{"compound": "MoCu3", "space_group": "No. 221", "method": "PET-OMat-S (machine-learned potential)", "remark": "not the ground state", "volume per atom [A^3/atom]": 13.2}
{"compound": "La2YScO6", "space_group": "No. 187", "method": "DFT-r2SCAN", "volume per atom [A^3/atom]": 19.7}
{"compound": "Co2ZnGe", "space_group": "No. 65", "method": "DFT-r2SCAN", "cell length a [Å]": 4.022, "unit-cell parameter b [Å]": 4.028, "lattice constant c [Å]": 5.668, "density ρ [g/cm3]": 9.253, "average nearest-neighbor distance [Å]": 2.436, "average distance between Ge and its 8 nearest neighbours [Å]": 2.412}
{"compound": "CoPdAgIn", "space_group": "No. 47", "system": "+4.5% [001]/[010] shear strain", "method": "DFT-r2SCAN", "average nearest-neighbor distance [Å]": 2.785, "smallest first-neighbour distance of silver [Å]": 2.785, "maximum first-shell Ag–neighbour separation r_max [Å]": 2.941}
{"compound": "MgCd2S3", "space_group": "No. 156", "system": "+1.2% isotropic strain within the (0001) plane", "method": "DFT-PBEsol", "volume per atom [A^3/atom]": 24.3}
{"compound": "AuCuZnAl", "space_group": "No. 99", "method": "SCAN", "theoretical band gap [eV]": 0.00}
{"compound": "Co3Pd", "space_group": "Immm", "method": "vdW-DF-cx", "theoretical band gap [eV]": 0.00}
{"compound": "MgCdZn2Te4", "space_group": "Amm2", "method": "optB88-vdW", "hole effective mass mh* harmonically averaged over directions [m₀]": 0.181}
{"compound": "9R-BaRuO3", "space_group": "R-3m", "system": "-3.6% uniaxial strain along [11-20]", "method": "DFT (LDA)", "remark": "doubtful: the average over energy may be far from the value at the Fermi level itself, and can even change the other way", "N(E) within ~0.4 eV of EF [states/eV per atom]": 0.560}
{"compound": "LaAs2P", "space_group": "No. 6", "method": "DFT-r2SCAN", "volume per atom [A^3/atom]": 23.8}
{"compound": "Hf2InN", "space_group": "No. 194", "method": "r2SCAN+SOC", "formation enthalpy [eV per atom]": -1.14}
{"compound": "vanadium pentoxide (V2O5)", "space_group": "No. 2", "method": "HSE06+D3(BJ)", "remark": "without LO-TO splitting", "top zone-centre optical mode [1/cm]": 1100, "measured": "V2O5 (layered V2O5 (PDF 41-1426), Pmmn): highest zone-centre phonon 996 cm⁻¹ (powder, operando Raman spectroscopy)"}